Simulation summary

Within PET-OMat-S (machine-learned potential), Y6CoBr10 in P-1, triclinic (-1% [100] uniaxial strain) is found to have a volume of 32.7 Å³/atom. SiCO4 in P2_1, monoclinic ((010) biaxial strain, ε = +0.8%) was studied in PET-MAD-S 1.6 (machine-learned potential), where its volume equals 10.7 Å³/atom. Within PBE, RuGe in Pm-3m, cubic is found to have a volume of 14.0 Å³/atom. Within PET-OMat-S+D3(BJ) (machine-learned potential), In2S3 in R-3c, rhombohedral ((10-10) biaxial strain, ε = +1%) is found to have a volume of 22.4 Å³/atom. In the lab, unstrained In2S3 (R-3c) shows a volume of 21.83 Å³/atom (diffraction).